Calculated properties

PbTlSbCl6 [P-31c, no. 163] / r2SCAN+rVV10 / volume: 32.7 Å³ per atom
K3Bi5Cu2S10 [Pnnm] / r2SCAN+rVV10 / volume: 25.1 Å³ per atom [measured: volume = 25.30 Å³/atom (diffraction)]
Ca$_{5}$Cu$_{2}$ [#15] / r2SCAN / volume: 31.2 Å³ per atom
YCo$_{4}$Au$_{3}$O$_{12}$ [#204] / r2SCAN+U / volume: 9.8 Å³ per atom
In$_{4}$Ga$_{5}$ [#139] / r2SCAN / volume: 21.7 Å³ per atom
Hg$_{2}$O$_{2}$HBr [#65] / r2SCAN / volume: 19.4 Å³ per atom
La$_{2}$YSe$_{3}$ [#70] / r2SCAN+rVV10 / volume: 26.6 Å³ per atom
K$_{2}$PbSeS [#11] / r2SCAN+rVV10 / volume: 35.4 Å³ per atom
RbPd$_{2}$S$_{3}$ [#166] / r2SCAN / volume: 24.1 Å³ per atom
La$_{5}$PdAg$_{2}$ [#55] / r2SCAN / volume: 29.8 Å³ per atom
Zr$_{2}$SiAsS$_{2}$ [#115] / r2SCAN / volume: 17.6 Å³ per atom
La$_{8}$Al$_{3}$Ge$_{9}$ [#12] / r2SCAN / volume: 24.8 Å³ per atom
FrInH$_{4}$ [#141] / r2SCAN / volume: 21.9 Å³ per atom
Rb$_{3}$Tl$_{2}$Cl$_{3}$F$_{2}$ [#139] / r2SCAN+rVV10 / volume: 33.2 Å³ per atom
Cu14InGa [P4/mmm] / r2SCAN / volume: 12.2 Å³ per atom
Rb4(O2)3 [P1] / r2SCAN / volume: 19.6 Å³ per atom [measured: Rb4(O2)3 (I-43d): volume = 20.03 Å³/atom (diffraction)]
Ra$_{4}$Hf$_{3}$S$_{10}$ [#139] / r2SCAN+rVV10 / volume: 26.4 Å³ per atom
HgCo(CO$_{3}$)$_{2}$ [#148] / r2SCAN+U / volume: 10.8 Å³ per atom
SrAg$_{2}$PuF$_{8}$ [#47] / r2SCAN / volume: 15.4 Å³ per atom
Pd12Bi3Te [P4/mmm] / r2SCAN / volume: 17.2 Å³ per atom
YZrP [#139] / r2SCAN / volume: 20.9 Å³ per atom
YMg$_{2}$Ag$_{4}$Zn [#166] / r2SCAN / volume: 19.3 Å³ per atom
InBr2Cl [Cm] / r2SCAN+rVV10 / volume: 29.5 Å³ per atom
C$_{10}$H$_{7}$F$_{2}$N$_{3}$O [#2] / r2SCAN+rVV10 / volume: 9.8 Å³ per atom [measured: volume = 10.66 Å³/atom (294 K, diffraction)]
La$_{3}$MgCo [#12] / r2SCAN / volume: 30.4 Å³ per atom
FrHS$_{2}$O$_{6}$F$_{2}$ [#15] / r2SCAN / volume: 16.7 Å³ per atom
Nb$_{3}$GaN [#63] / r2SCAN / volume: 14.5 Å³ per atom
CaPt$_{3}$Ge [#99] / r2SCAN / volume: 18.5 Å³ per atom
NaSn$_{3}$P$_{3}$ [#26] / r2SCAN+rVV10 / volume: 26.3 Å³ per atom
K$_{2}$NaRhBr$_{6}$ [#14] / r2SCAN+rVV10 / volume: 28.5 Å³ per atom
SrOsCl$_{6}$ [#166] / r2SCAN+rVV10 / volume: 24.5 Å³ per atom
K$_{3}$Sr$_{2}$Cl$_{7}$ [#139] / r2SCAN+rVV10 / volume: 34.7 Å³ per atom